r2SCAN+rVV10 gives Ba8Rh2Au (C2/m) an energy per unit area required to peel a layer from the bulk of 36.4 meV Å⁻², a per-atom exfoliation energy of 226 meV/atom, a N(E<sub>F</sub>) of the monolayer of 0.82 per eV per atom, a work function of the layer of 2.49 eV and a vertical distance between the top and bottom atoms of a layer of 4.76 Å.
r2SCAN with HSE06 band edges gives O on N's site in Zn2GeSiN4 (P21) (site 2a at 0.06 0.34 0.9, in equilibrium with the phases into which the crystal would decompose) a defect formation energy E^f for a mid-gap Fermi level of 0.25 eV.
HSE predicts that a F substitutional on Te (F<sub>Te</sub>) in Zn<sub>4</sub>Te<sub>3</sub>Se (P-43m) has a transition level (+1/−1) above E<sub>v</sub> of 1.46 eV and a transition level (+1/−1) below E<sub>c</sub> of 0.63 eV.
r2SCAN with HSE06 band edges predicts that a Be substitutional on B (Be<sub>B</sub>) in GaAg<sub>2</sub>BO<sub>4</sub> (I-4) (in equilibrium with the host's decomposition products) (remark: further charges may be stable) has a formation energy at the VBM for charge state 0 of 0.70 eV and a formation energy at the VBM for charge state -1 of 1.90 eV.
r2SCAN with HSE06 band edges predicts that a N substitutional on O (N<sub>O</sub>) in Ca<sub>2</sub>BiO<sub>6</sub>As (Cmc2<sub>1</sub>) (4a position (0, 0.18, 0.76), optimal growth conditions for forming this defect) has a formation energy at the VBM for charge state +1 of 2.71 eV, a formation energy at the VBM for charge state 0 of 3.06 eV and a formation energy at the VBM for charge state -1 of 4.83 eV.
r²SCAN gives the neutral O vacancy (V<sub>O</sub>) in BiY<sub>2</sub>O<sub>2</sub> (I4/mmm) (oxygen-rich environment) an E<sub>f</sub> (unrelaxed) of 6.77 eV.
r2SCAN with HSE06 band edges gives a Sr interstitial (Sr<sub>i</sub>) in TiSrO<sub>3</sub> (Imma) (remark: By its imaginary polar vibration the perfect crystal would distort at 0 K, and these numbers are for the undistorted form) a double donor level (+2/+1) above E<sub>v</sub> of 3.38 eV, a double donor level (+2/+1) below E<sub>c</sub> of 0.00 eV, a donor level (+1/0) above E<sub>v</sub> of 3.38 eV and a donor level (+1/0) below E<sub>c</sub> of 0.00 eV.
r2SCAN+rVV10 with HSE06 band edges predicts that a Li substitutional on Cd (Li<sub>Cd</sub>) in ZnCd<sub>3</sub>Te<sub>4</sub> (P-43m) has an acceptor level (0/−1) above E<sub>v</sub> of 0.08 eV and an acceptor level (0/−1) below E<sub>c</sub> of 1.63 eV.
r2SCAN with HSE06 band edges predicts that a Li substitutional on Ca (Li<sub>Ca</sub>) in scheelite-type WCaO<sub>4</sub> (remark: further charges may be stable) has an acceptor level (0/−1) above E<sub>v</sub> of 0.91 eV and an acceptor level (0/−1) below E<sub>c</sub> of 4.77 eV.
r2SCAN+U predicts that 6H-A phase of NiBa<sub>3</sub>Sb<sub>2</sub>O<sub>9</sub> has a V/N of 14.3 Å³/atom. As measured, NiBa3Sb2O9 (P63mc) has a volume of 14.15 Å³/atom (diffraction).
r²SCAN gives a chemically disordered alloy of Zr<sub>0.5</sub>Ti<sub>0.5</sub>C (Fm-3m) a V/N of 11.7 Å³/atom.
HSE predicts that a C antisite on the O site (C<sub>O</sub>) in Al<sub>4</sub>CO<sub>4</sub> (Cmc2<sub>1</sub>) (position 4a, x/a = 0, y/b = 0.2, z/c = 0.84) has a transition level (+4/+3) above E<sub>v</sub> of 0.48 eV, a transition level (+4/+3) below E<sub>c</sub> of 4.70 eV, a donor level (+1/0) above E<sub>v</sub> of 1.84 eV, a donor level (+1/0) below E<sub>c</sub> of 3.35 eV, an acceptor level (0/−1) above E<sub>v</sub> of 2.41 eV and an acceptor level (0/−1) below E<sub>c</sub> of 2.78 eV.